ordered SrNi<sub>2</sub>Mg<sub>1.5</sub>Zn<sub>1.5</sub> (space group No. 10) / HISS / DOS within ~0.4 eV of E<sub>F</sub> 0.373 states/eV per atom
V<sub>2</sub>CrRh<sub>5</sub> (space group No. 38), ordered Amm2 structure with 100% unlike-atom pairs / r²SCAN (remark: not the ground state) / DOS within ~0.4 eV of E<sub>F</sub> 0.763 states/eV per atom / spin polarization around the Fermi energy -4.96 % / largest local magnetic moment (spin contribution) 2.815 Bohr magnetons
WTiSn<sub>2</sub>Se<sub>8</sub> (space group No. 12), under biaxial strain of +1% in the (001) plane / r²SCAN (remark: doubtful: the average over energy may be far from the value at the Fermi level itself, and can even change the other way) / DOS within ~0.4 eV of E<sub>F</sub> 0.458 states/eV per atom
Mn<sub>5</sub>Ga<sub>2</sub>Ge (space group No. 119) / r²SCAN (remark: not the ground state) / DOS within ~0.4 eV of E<sub>F</sub> 0.684 states/eV per atom / largest local magnetic moment (spin contribution) 3.862 Bohr magnetons
In7Pb5 (space group Pmm2), +1.5% biaxial strain in the (001) plane / r²SCAN+SOC / DOS within ~0.4 eV of E<sub>F</sub> 0.461 states/eV per atom / average in-plane stress (σ<sub>xx</sub> + σ<sub>yy</sub>)/2 (tensile > 0) 0.562 GPa
MgLaPtIn<sub>3</sub> (space group No. 51), under biaxial strain of -3% in the (001) plane / r²SCAN / DOS within ~0.4 eV of E<sub>F</sub> 0.320 states/eV per atom / energy difference ΔE with respect to the unstrained lattice 22.29 meV per atom / average in-plane stress (σ<sub>xx</sub> + σ<sub>yy</sub>)/2 (tensile > 0) -5.248 GPa
WGa (space group No. 141) / optB88-vdW / DOS within ~0.4 eV of E<sub>F</sub> 0.615 states/eV per atom
FeAu (space group No. 166), ferromagnetic / PBEsol+SOC / DOS within ~0.4 eV of E<sub>F</sub> 0.917 states/eV per atom / largest local magnetic moment (spin contribution) 2.803 Bohr magnetons / maximum on-site orbital magnetic moment (absolute value) 0.101 Bohr magnetons; vs observed: FeAu (P4/mmm): ordered moment 2.5 μB (film, for Fe)
LaCoRhPt<sub>3</sub> (space group No. 74) / AM05 (remark: not the ground state) / DOS within ~0.4 eV of E<sub>F</sub> 1.105 states/eV per atom / spin polarization around the Fermi energy -26.94 % / largest local magnetic moment (spin contribution) 1.528 Bohr magnetons
Sr<sub>2</sub>LaFe<sub>3</sub>O<sub>9</sub> (space group No. 164), under biaxial strain of -1% in the (0001) plane / r²SCAN / DOS within ~0.4 eV of E<sub>F</sub> 0.228 states/eV per atom / spin polarization around the Fermi energy -14.17 % / largest local magnetic moment (spin contribution) 3.451 Bohr magnetons / energy difference ΔE with respect to the unstrained lattice 2.590 meV per atom / average in-plane stress (σ<sub>xx</sub> + σ<sub>yy</sub>)/2 (tensile > 0) -3.519 GPa; vs observed: unstrained Sr2LaFe3O9 (P-3c1): ordered moment 2.53 μB (for Fe, 5 K, neutron powder diffraction)
CuPdAu7 (space group P-31c) / WC / DOS within ~0.4 eV of E<sub>F</sub> 0.340 states/eV per atom
TiMoSeTe<sub>3</sub> (space group No. 187) / MS-PBEl / DOS within ~0.4 eV of E<sub>F</sub> 0.436 states/eV per atom
TaCoIrAl<sub>5</sub> (space group No. 1) / r²SCAN / DOS within ~0.4 eV of E<sub>F</sub> 0.436 states/eV per atom / E − E(Pmm2 ordering) 28.95 meV per atom
SnGeIn4Se8 (space group R3m) / r²SCAN / DOS within ~0.4 eV of E<sub>F</sub> 0.230 states/eV per atom
Sc<sub>2</sub>Ir<sub>11</sub>AuIn<sub>2</sub> (space group No. 139), cell parameters taken from Sc<sub>2</sub>Pt<sub>11</sub>AuIn<sub>2</sub> / PBEsol / DOS within ~0.4 eV of E<sub>F</sub> 0.988 states/eV per atom
ordered Hf<sub>0.75</sub>Ti<sub>0.25</sub>P (space group No. 187) / BEEF-vdW / DOS within ~0.4 eV of E<sub>F</sub> 0.328 states/eV per atom
Co<sub>2</sub>N (space group No. 60) / LDA / DOS within ~0.4 eV of E<sub>F</sub> 1.029 states/eV per atom
BiTe (space group No. 216) / r²SCAN+D3(BJ) / DOS within ~0.4 eV of E<sub>F</sub> 0.817 states/eV per atom
La<sub>3</sub>TiSb<sub>5</sub> (space group No. 193), uniaxially strained by -3% along [11-20] / vdW-DF2 (remark: doubtful) / DOS within ~0.4 eV of E<sub>F</sub> 0.444 states/eV per atom
LaZnHfAs<sub>3</sub> (space group No. 11) / MS-B86bl / DOS within ~0.4 eV of E<sub>F</sub> 0.135 states/eV per atom
MoZrSeTe<sub>3</sub> (space group No. 156), +1.5% shear, axes [11-20] and [0001] / r²SCAN / DOS within ~0.4 eV of E<sub>F</sub> 0.269 states/eV per atom
CaIrCoSi<sub>2</sub> (space group No. 22), ordered, space group F222 / optPBE-vdW / DOS within ~0.4 eV of E<sub>F</sub> 0.421 states/eV per atom
IrRh<sub>2</sub>Pt<sub>12</sub> (space group No. 87), at 5 GPa / PBEsol / DOS within ~0.4 eV of E<sub>F</sub> 1.484 states/eV per atom
Ti<sub>2</sub>Si<sub>2</sub>O<sub>7</sub> (space group No. 12), uniaxially strained by +0.75% along [010] / MS-B86bl / DOS within ~0.4 eV of E<sub>F</sub> 0.280 states/eV per atom / spin polarization around the Fermi energy 99.70 % / largest local magnetic moment (spin contribution) 0.898 Bohr magnetons